Computed values

orthorhombic PdS2 [Pbca] by r2SCAN+rVV10 -> shear modulus μ 27 GPa, Young modulus 69 GPa
Ca5Ga6O14 [Cmc21, orthorhombic], Va_O^{0} by r2SCAN -> vacancy-induced change in total magnetic moment 0.00 μ_B
CoGeTm [Pnma, orthorhombic], (101)-oriented surface, no spin by PBEsol -> surface energy γ 1.34 J m-2
Mn3Nb6O11 [P-3m1, trigonal] by r2SCAN -> volume 12.2 Å^3/atom
O7Pb2Y2 [Fd-3m, cubic] by r2SCAN+rVV10 -> density ρ 7.76 g/cc, energy above the convex hull of competing phases -40 meV atom⁻¹, crystal binding energy relative to isolated atoms 5.52 eV/atom
As2EuSr [P-62m, hexagonal] by r2SCAN+rVV10 -> elongation of the Wulff shape 1, equilibrium crystal shape (ECS) flatness 1.17, ⟨γ⟩_Wulff 0.809 J m-2, formation energy E_f of 5 nm NPs -1.135 eV/atom, sphericity Ψ of the equilibrium particle shape 0.93
Y3HfN4 [Cmmm] by r2SCAN, Reuss's bound at 300 K -> Reuss bulk modulus K_R at room temperature (r2SCAN) 188.8 GPa
NTa2 [P4/nmm, tetragonal] by r2SCAN -> formation enthalpy -0.83 eV/atom [experiment: NTa2 (hexagonal): formation enthalpy -64.7 kcal/mol (298 K)]
ordered KBr0.5Cl0.5 [R-3m, rhombohedral], (21-34)-oriented surface by r2SCAN+rVV10 -> surface energy γ 0.29 J m-2
Hg3I4In [Cmcm, orthorhombic], (100)-oriented surface by r2SCAN+rVV10 -> work function φ 4.99 eV
Hf5TaN6 [C2/m], compare: mixture by RPBE -> V_0 (RPBE) 11.78 Å^3/atom, RPBE enthalpy of formation ΔH_f at 0 K -1.335 eV/atom
Cl9Mo2Rb3 [P63/mmc, hexagonal] by r2SCAN+U+rVV10 -> volume 27.2 Å^3/atom [experiment: volume 27.00 Å³/atom (diffraction)]
Sc5CuIn3 [P63/mcm], (10-11) surface by r2SCAN+rVV10 -> surface energy γ 1.46 J m-2
Sr3Fe2O5 [Immm] by r2SCAN+rVV10 -> elongation of the Wulff shape 1.02, equilibrium crystal shape (ECS) flatness 1.15, fraction of the Wulff shape covered by the predominant {hkl} family 34 %, ⟨γ⟩_Wulff 1.035 J m-2, formation energy E_f of 5 nm NPs -2.323 eV/atom, sphericity Ψ of the equilibrium particle shape 0.89
In3Nd2Rh4 [Cmce, orthorhombic], (110)-oriented surface by r2SCAN -> surface energy γ 1.28 J m-2
NaScTe2 [R-3m, rhombohedral] by r2SCAN+rVV10 -> shear modulus μ 24 GPa, Young modulus 59 GPa
Bi2S4Sn [R-3m, rhombohedral] by r2SCAN -> calculated minimum vertical gap between the valence and conduction bands 1.07 eV, calculated band gap in the presence of spin-orbit coupling 0.41 eV [experiment: Bi2S4Sn (hexagonal): band gap 0.54 eV]
tetragonal BaO3Ti [P4mm, tetragonal], (210)-oriented surface, against: Si by band alignment (HSE06, as a correction to r2SCAN+rVV10) -> ΔE_c relative to Si (HSE06, lowest-energy surface) 1.69 eV, HSE06 hole injection barrier from silicon at the most stable surface 0.50 eV, HSE06 limiting injection barrier from Si 0.50 eV
AlSb by DD-r2SCANH with spin-orbit coupling -> DD-r2SCANH minimum direct gap minus fundamental gap 0.65 eV
La2MgO4 [Cmce, orthorhombic] by r2SCAN -> net spin moment 0.00 Bohr magnetons per atom
BiGaO3 [Pcca, orthorhombic] by HSE06 -> calculated bandgap 3.09 eV
ZnPdPt2O6 [Cmmm] by r2SCAN -> shear modulus μ 60 GPa, Young modulus 165 GPa
NaAg5In7 [Imm2], (011) surface by RPA, on RPBE's structures (remark: relaxed again to a volume 10% larger than its try's) -> RPA adsorption energy of CO 0.00 eV
AgSe3Sn2 [Immm, orthorhombic], (010)-oriented surface by r2SCAN+rVV10 -> surface energy γ 0.44 J m-2